Simulation summary

With DFT (r2SCAN), we obtain for SrGeOS (Pbcm) a bandgap pressure coefficient αP of -51.5 meV/GPa, a computed volume deformation potential of the band gap aV of 2.31 eV, a computed dE_g^dir/d ln V of 1.32 eV and a bulk modulus of 44.8 GPa.

Calculations on Hf6IrN4 (Cmcm) with hybrid DFT (HSE06) yield a computed Eg^SOC of 0.00 eV.

With DFT (r2SCAN), we obtain for K2NaIrF6 (I4/m) a hole effective mass in the ab plane of 13 m_e and a mh* (∥ c) of 14 m_e.

Calculations on SrHfBi2 (R-3m) with r²SCAN+rVV10 yield an imaginary part of the interband dielectric function at 3 eV of 12 and an imaginary part of the interband dielectric function at 5 eV of 10.

With r²SCAN+rVV10, we obtain for Hg2TeSe (P-4m2) an electron occupation of the 4p subshell per selenium atom of 4.9 and a centroid of the occupied Se 4p PDOS (EF = 0) of -2.74 eV.

With DFT (r2SCAN), we obtain for Ca2Ni4ZnSb3 (P-4m2) a CIE L* of 76, a CIELAB red-green coordinate a* of -2, a CIE b* of 13 and a chroma in the CIE L*a*b* colour space of 13.

With DFT (r2SCAN), we obtain for ScMoMn4 (F-43m) a Vzz at the Sc nucleus of 0.72 ×10²¹ V/m², an EFG asymmetry (Sc) of 0.91, a magnitude of the Sc quadrupole coupling constant of 3.81 MHz, a highest NQR transition frequency for Sc of 0.744 MHz, a Vzz at the Mo nucleus of 1.26 ×10²¹ V/m² and an EFG asymmetry (Mo) of 0.10.

With r²SCAN+rVV10, we obtain for SnO (Pbcm) a volume of 18 Å³/atom. Experimentally, SnO (P4/nmm) has a volume of 17.46 Å³/atom (diffraction).